DFT-PBEsol predicts that tetragonal Pb<sub>2</sub>CuZr (P4/nmm) has a bulk modulus of 90 GPa.

DFT-PBE gives diamond-cubic germanium a bulk modulus of 59 GPa. In experiments on it, the bulk modulus is 77 GPa (diamond cubic).

DFT-PBEsol gives CdBeSSe (Pmm2) a bulk modulus of 70 GPa.

DFT-PBE gives MoReC2Te2 (P2/m) a bulk modulus of 143 GPa.

PET-OMat-S (machine-learned potential) predicts that rhombohedral ZnCd<sub>3</sub>SeTe<sub>3</sub> (R3m) has a bulk modulus of 38 GPa.

DFT-PBEsol predicts that AlSb (F-43m) has a bulk modulus of 54 GPa. Measurements on it find a bulk modulus of 58.2 GPa.

PET-OMat-S (machine-learned potential) gives tetragonal Pt<sub>2</sub>ThGe<sub>2</sub> (P4/nmm) a bulk modulus of 143 GPa.

rigid-ion Morse (force field) predicts that rhombohedral ZnCaO<sub>2</sub> (R3m) (R3m-ordered, unlike-pair fraction 38%) has a bulk modulus of 141 GPa.

vdW-DF gives LiNiO2 (P4/mmm) a bulk modulus of 150 GPa.

MEAM (force field) predicts that tetragonal Mn<sub>3</sub>Fe<sub>13</sub> (P4/mmm) has a bulk modulus of 165 GPa.

DFT (LDA) predicts that hexagonal indium monosulfide (InS) (P6<sub>3</sub>/mmc) has a bulk modulus of 35 GPa.

MACE-MPA-0+D3(BJ) (machine-learned potential) predicts that trigonal Zn<sub>2</sub>PI (P3m1) has a bulk modulus of 39 GPa.

SevenNet-l3i5 (machine-learned potential) predicts that cubic Ti<sub>2</sub>Ni (Fm-3m) has a bulk modulus of 86 GPa.

DFT (LDA) predicts that YP (Fm-3m) has a bulk modulus of 100 GPa.

DFT-PBE gives tetragonal SnHfSi<sub>2</sub>O<sub>8</sub> (I-4m2) a bulk modulus of 198 GPa.

DFT-PBE predicts that InGaS3 (R3c) has a bulk modulus of 69 GPa.

DFT-PBE predicts that cubic platinum (Pt) (Fm-3m) has a bulk modulus of 246 GPa. Measurements on Pt (Fm-3m) find a bulk modulus of 273 GPa (300 K, isothermal, Vinet equation-of-state fit to shock and static data).

CHGNet 0.3.0 (machine-learned potential) predicts that rhombohedral FeRuSc<sub>2</sub>O<sub>6</sub> (R3) has a bulk modulus of 125 GPa.

r²SCAN+rVV10 gives PbSi7 (I-42m) a bulk modulus of 85 GPa.

MACE-MPA-0 (machine-learned potential) gives Mo6Cr7 (R-3m) a bulk modulus of 193 GPa.

DFT (LDA) predicts that CaNbO2S (P4/mmm) (on the lattice of SrNbO2S) has a bulk modulus of 133 GPa.

MACE-MPA-0+D3(BJ) (machine-learned potential) gives BeCd2HgTe4 (Pmm2) a bulk modulus of 46 GPa.

MACE-MPA-0 (machine-learned potential) predicts that orthorhombic MoTaO<sub>4</sub> (Cmmm) has a bulk modulus of 218 GPa.

SevenNet-l3i5 (machine-learned potential) predicts that Y2Re2AlSb (Amm2) has a bulk modulus of 127 GPa.